First-principles data

Li$_2$PdO$_2$ (Immm, orthorhombic), -1.5% uniaxial strain along [010]; r²SCAN+rVV10; strain energy E$_s$ 1.183 meV atom⁻¹; longitudinal stress in uniaxial tension (+) or compression (−) -2.086 GPa
CuBiTe2 (R3m), at 1 GPa; GGA-PBE; volume change -2.941 %
CsCl-type TiRu; GGA-PBEsol; enthalpy of formation -0.75 eV atom⁻¹; vs experiment: formation enthalpy = -154 kJ/mol (calorimetry)
Ge (I4/mmm); LDA; Hill-averaged shear modulus G$_H$ 37.33 GPa; E$_{Hill}$ 94.48 GPa; elastic modulus C$_{11}$ 109.7 GPa; elastic modulus C$_{12}$ 46.61 GPa; elastic modulus C$_{13}$ 38.21 GPa; elastic modulus C$_{33}$ 140.2 GPa; vs experiment: Ge (Fd-3m): shear modulus = 52 GPa (300 K), Young's modulus = 141 GPa (single crystal)